Simulation summary

| crystal | space group | system | functional | remark | calculated band gap [eV] | measured |
|---|---|---|---|---|---|---|
| Nb2V2C3 | C2/m | (001) surface, 5.0 Å film | HSE03 | - | 0.0 | - |
| RbMgAgTe2 | I-4m2 | - | HSE | - | 2.3 | - |
| YMnFeGe2 | I-4m2 | (100) surface, 5.8 Å film | HSE | - | 0.0 | - |
| TaW3 (100) | Immm | 9.5 Å thick film | r²SCAN | - | 0.0 | - |
| CaAgBi | P63mc | (10-10) surface, 4.2 Å film | BEEF-vdW | - | 0.4 | - |
| LaRuGe3 (100) | I4mm | 6.6 Å thick film | HSE03+SOC | - | 0.0 | - |
| VFeMo6B8 | Cm | - | HISS | - | 0.0 | - |
| TiPt2Zn2 (001) | C2/m | 4.4 Å thick film | BEEF-vdW | - | 0.0 | - |
| gallium(III) sulfide (010) | Cm | 5.5 Å thick film | HSEsol | - | 2.2 | bulk Ga2S3 (monoclinic, Cc): band gap 3.05 eV (single crystal, 300 K, thermoreflectance) |
| CoPt3Ni3 | - | film with its surfaces parallel to the (010) planes, ca. 7 Å thick, in the ordered crystal's own setting, outermost Pt sites occupied by Pd | HSEsol | - | 0.0 | - |
| MgAu2AgAl2 (10-10) | P-3m1 | 11.6 Å thick film | HSE | - | 0.0 | - |
| TiNi2Sn (110) | Fm-3m | 6.4 Å thick film | HSE12s+SOC | - | 0.0 | bulk TiNi2Sn (Heusler, Fm-3m): band gap 0 eV (a metal, no gap) |
| CoAg2Cu (11-20) | R3m | 6.8 Å thick film | HSE | - | 0.0 | - |
| CsKS (100) | P4/nmm | 7.6 Å thick film | HSEsol | - | 2.2 | - |
| HfZrNb3MoN6 | Amm2 | - | HSE03 | - | 0.0 | - |
| CaCoGa4 | Pmma | (001) surface, 6.8 Å film | HSE | - | 0.0 | - |
| Ru5Ni3 | P-6m2 | (11-20) surface, 4.0 Å film | HSE | - | 0.0 | - |
| Pt2Ni | I4/mmm | (001) surface, 11.0 Å film | HSEsol | - | 0.0 | - |
| Ba2TiSe4 | - | film with its surfaces parallel to the (100) planes, ca. 7 Å thick, in the ordered crystal's own setting, outermost Se sites occupied by Te | GGA-PBEsol | - | 0.0 | - |
| PbCdBr2I2 | P-1 | - | HSE | - | 3.4 | - |
| Cd5SSeTe3 (010) | Cm | 8.9 Å thick film | HISS | - | 2.6 | - |
| TaPd2Cu | I4/mmm | (100) surface, 5.8 Å film | r2SCAN+SOC | - | 0.0 | - |
| CeTeCl (001) | P4/nmm | 8.1 Å thick film | HISS | doubtful | 2.0 | - |
| LaIn | - | (110) film, about 14 Å thick, with Cd for the outermost In | HSE | - | 0.0 | - |